Simulation summary

When tetragonal LiOH (anhydrous lithium hydroxide) [P4/nmm, no. 129] (-1.6% uniaxial strain along [110]) is calculated with PET-MAD-S 1.6+D3(BJ) (machine-learned potential), the E(ε) − E(0) is 0.561 meV atom⁻¹ and the uniaxial tensile stress (negative in compression) is -1.333 GPa.
We ran PBEsol on tetragonal MnCoPt [I4mm, no. 107] and found that its volume is 13 Å3/atom.
We ran PBE on RbZn2BO3Cl2 [R32] and found that its hole effective mass (harmonic mean over directions) is 2.015 mₑ.
When tetragonal Co2NI [P-4m2, no. 115] is calculated with PBEsol, the ΘD (elastic) is 180.9 K.
When tetragonal Ca3Fe2O6 [I4/mmm, no. 139] is calculated with LDA, the formation energy is -2.6 eV atom⁻¹.
When CdZnS2 [P3m1] (-0.5% biaxial strain in the (0001) plane) is calculated with Stillinger-Weber (force field), the volume is 22 Å3/atom.
We ran optB88-vdW on trigonal CrSeTe [P3m1, no. 156] (+2.25% shear strain between [0001] and [11-20]) and found that its total magnetic moment per atom is 0.8 Bohr magnetons per atom.
When tetragonal Ca2TiNbO6 [P4/mmm, no. 123] is calculated with SevenNet-l3i5 (machine-learned potential), the volume is 13 Å3/atom.
We ran PBE0@PBE on trigonal LaLuO3 (lanthanum lutetium oxide) [P3m1, no. 156] (+2% uniaxial strain along [0001]) (remark: doubtful: the k-points may have missed a band edge, or a crossing of bands) and found that its computed E_gap is 6.8 eV. Measurements on LaLuO3 (Pnma) find an optical gap of 5.6 eV (at an unstated temperature, on a single crystal).
When hexagonal ZrN (zirconium(III) nitride) [P6_3/mmc, no. 194] (-1% uniaxial strain along [0001]) is calculated with AM05, the density of states within about 0.2 eV of the Fermi energy is 0.249 states/eV per atom.
When tetragonal ordered ZnS0.8Se0.2 [I-4m2, no. 119] (+1.2% biaxial strain in the (001) plane) is calculated with r2SCAN, the hole effective mass (harmonic mean over directions) is 0.386 mₑ, the E(ε) − E(0) is 1.571 meV atom⁻¹ and the average in-plane stress (σxx + σyy)/2 (tensile > 0) is 1.085 GPa.
We ran TASK on tetragonal CdSnO2 [P4mm, no. 99] (at 1.5 GPa) and found that its electron effective mass m* is 0.36 mₑ.
When rhombohedral germanium(II) telluride is calculated with PBE, the volume is 28 Å3/atom. As measured, GeTe (Fm-3m) has a volume of 27.16 Å³/atom (diffraction).
When Ge2SbGaTe5 [P3m1] (-1.2% biaxial strain in the (0001) plane) is calculated with LDA (remark: doubtful: the k-mesh, or the interpolation on it, may be too coarse), the density of states within about 0.2 eV of the Fermi energy is 0.324 states/eV per atom.
When normal spinel magnesium orthostannate is calculated with WC, the volume is 11 Å3/atom.
When monoclinic In2AlAs3 [Pm, no. 6] (-1.2% uniaxial strain along [100]) is calculated with r2SCAN, the electron effective mass m* is 0.06 mₑ.
When cubic zinc monoselenide (-4.5% biaxial strain in the (001) plane, other dimensions held) is calculated with PBE (remark: without LO-TO splitting), the highest phonon wavenumber at q = 0 (without LO–TO splitting) is 231 cm^-1. When unstrained ZnSe (zinc blende, F-43m) is measured, the highest zone-centre phonon is 205 cm⁻¹ (powder, 300 K, Raman scattering).
When AlGa7PAs7 [Cm] is calculated with PBE, the density is 4.762 g/cc, the average nearest-neighbor distance is 2.460 angstrom, the cell length a is 27.45 angstrom, the unit-cell edge length b is 4.030 angstrom, the c-axis lattice parameter is 6.976 angstrom and the lattice parameter β (conventional cell) is 104.7 degrees.
When cubic HfCoSi [F-43m, no. 216] is calculated with PBE, the total magnetic moment per atom is 0.0 Bohr magnetons per atom.
We ran PBEsol on monoclinic YScSi2O7 [C2, no. 5] and found that its cell length a is 6.690 angstrom, its unit-cell edge length b is 8.672 angstrom, its c-axis lattice parameter is 4.696 angstrom, its density is 3.759 g/cc, its average nearest-neighbor distance is 1.731 angstrom and its lattice parameter β (conventional cell) is 101.6 degrees.
When arsenolite (As2O3) [Fd-3m] is calculated with GLLB-SC (remark: doubtful), the hole effective mass (harmonic mean over directions) is 3.695 mₑ.
When tetragonal Ca2TiSnO6 [P4/mmm, no. 123] is calculated with HSE06, the computed Eg (direct) is 3.988 eV.
When orthorhombic ordered Ge0.5Sn0.5O2 [Cmmm, no. 65] (on the lattice of HfSnO4) is calculated with HSE06, the computed Eg (direct) is 0.930 eV.
We ran GW (G₀W₀@PBE) on rhombohedral InAlO3 [R3m, no. 160] and found that its computed E_gap is 4.0 eV.